DFT results

formula	space group	case	method	remark	result	experiment
rhombohedral Ge7Sn3	R3m, #160	-	GGA-PBEsol	-	lowest optical-branch frequency at the BZ center (negative for an imaginary mode) 29.12 cm^-1	-
AgGa2AsTe2	I-4m2	-	GGA-PBEsol	-	E_f -0.22 eV per atom	-
tetragonal Fe3Pt4Ru	I4/mmm, #139	-	PBEsol+DMFT	not the ground state	long-time d-shell moment in the paramagnet (maximum over sites) 2.691 μ_B; maximum instantaneous local moment of a d shell 2.873 μ_B	-
Sr2Y3ScO8	Pmn21	-	HSE	-	computed E_g 5.24 eV	-
orthorhombic AsBiFr4N4	Fmm2, #42	-	HSE	doubtful: it includes the strain energy of another functional's geometry	E_f 0.09 eV per atom	-
hexagonal AsNiY	P6_3/mmc, #194	-	TPSS	-	D(E) averaged from about 0.2 eV below to about 0.2 eV above E_F 0.422 states/eV per atom	-
GeTiO4	Cmmm	-	r²SCAN	-	computed E_g 1.69 eV	-
wurtzite aluminum monophosphide	-	-	GGA-PBEsol	without LO-TO splitting	highest-frequency Γ mode without LO–TO splitting 434 cm^-1	-
trigonal actinium sesquioxide	P-3m1, #164	-	r²SCAN	-	average volume per atom 18.3 Å3/atom	volume = 18.16 Å³/atom (diffraction)
SiGe7	P-4m2	at 2 GPa	HSE	-	lattice constant a 3.967 Å; lattice parameter c 11.18 Å; ρ 5.064 g/cm3; average distance from each atom to its closest neighbor 2.421 Å; d_min(Si–first shell) 2.400 Å; maximum first-shell bond length around silicon 2.400 Å	-
rhombohedral AsIn5N2P2	R3m, #160	-	r²SCAN	without LO-TO splitting	highest-frequency Γ mode without LO–TO splitting 538 cm^-1	-
MgTlO6I	P312	at 16 GPa	DFT-LDA	without LO-TO splitting	highest-frequency Γ mode without LO–TO splitting 773 cm^-1	-